First-principles data

Q: What does DD-RSH-CAM give for Ga2Al3P2Sb3 (space group R3m) (at 3 GPa)?
A: The calculated E_gap is 1.02 eV.

Task: estimate the revM11 result for BaHN (space group I4mm).
Answer: calculated E_gap 7.78 eV

Task: estimate the DFT (PBEsol) result for rhombohedral BaAuZn2 (space group R3m) (lattice parameters set to BaCuZn2 values).
Answer: calculated E_gap 0.00 eV

Q: What does HSE06 hybrid DFT give for orthorhombic Pb2Mg2STe2Se (space group Amm2)?
A: The calculated E_gap is 0.33 eV.

Q: What does DFT (PBEsol) give for Cd2HgZn3S6 (space group P3m1)?
A: The calculated E_gap is 0.81 eV.

Task: estimate the GW (G0W0 from r²SCAN) result for MgCN2 (space group R-3m) (+1% uniaxial strain along [0001]).
Answer: calculated E_gap 6.42 eV

Task: estimate the HSE06 hybrid DFT result for tetragonal TlInCd2F4Cl2 (space group I4mm) (under 1 GPa).
Answer: calculated E_gap 2.47 eV

Task: estimate the N12-SX result for rhombohedral ScAgSe2 (space group R3m) (-1.5% uniaxial deformation along [0001]).
Answer: calculated E_gap 1.70 eV

Q: What does HSE06 hybrid DFT give for hexagonal NaAuC2 (space group P-6m2)?
A: The calculated E_gap is 2.84 eV.

In experiments on AlP (F-43m), the band gap is 2.5 eV (4 K, excitonic edge of the indirect gap).
Task: estimate the DFT (PBEsol) result for tetragonal AlP (space group P42/mnm).
Answer: calculated E_gap 1.67 eV

In experiments on Mo0.5Ru0.5 (alloy), the band gap is 0 eV (a metal, no gap).
Q: What does HSE06 hybrid DFT give for MoRu (space group P21/m)?
A: The calculated E_gap is 0.00 eV.

Q: What does HSE06 hybrid DFT give for Ta3WCo2 (space group Fmm2) (-1.5% biaxial strain in the (001) plane)?
A: The calculated E_gap is 0.00 eV.

Task: estimate the LDA+SOC result for tetragonal MgCeSn (space group I4/mmm) ((100) biaxial strain, ε = +1%).
Answer: calculated E_gap 0.00 eV

Q: What does r2SCAN meta-GGA give for monoclinic AgZn2Al3 (space group P2/m)?
A: The calculated E_gap is 0.00 eV.

Q: What does HISS give for monoclinic HfZrS2Te2 (space group Cm) (under biaxial strain of +2% in the (100) plane, other dimensions fixed)?
A: The calculated E_gap is 0.86 eV.

Q: What does r2SCAN meta-GGA give for tetragonal ordered Cd0.25Hg0.75Te (space group P-4m2) (lattice parameters set to MgHg3Te4 values)?
A: The calculated E_gap is 0.00 eV.

Q: What does HSE06 hybrid DFT give for cubic Cs3OI (space group Pm-3m) (lattice parameters set to Rb3OI values)?
A: The calculated E_gap is 1.66 eV.

Q: What does HISS give for cubic Gd3ScO (space group Pm-3m) (remark: not the ground state)?
A: The calculated E_gap is 0.00 eV.

Task: estimate the HSE06 hybrid DFT result for cubic AlNbO4 (space group F-43m) (under 6 GPa).
Answer: calculated E_gap 6.65 eV

Task: estimate the HSE06 hybrid DFT result for tetragonal ScTiO (space group P4/nmm).
Answer: calculated E_gap 0.00 eV

Measurements on SrS (Fm-3m) find a band gap of 4.1 eV (298 K).
Q: What does DFT-LDA give for B1 SrS?
A: The calculated E_gap is 2.30 eV.

Q: What does HSE06 hybrid DFT give for monoclinic BaAs2N (space group C2/m) (remark: doubtful)?
A: The calculated E_gap is 0.34 eV.

Experiment gives AlAs (F-43m) a band gap of 2.16 eV.
Q: What does HSE06 hybrid DFT give for rock-salt AlAs (space group Fm-3m)?
A: The calculated E_gap is 0.00 eV.

Task: estimate the MGGAC result for cubic MnTl12 (space group Im-3).
Answer: calculated E_gap 0.00 eV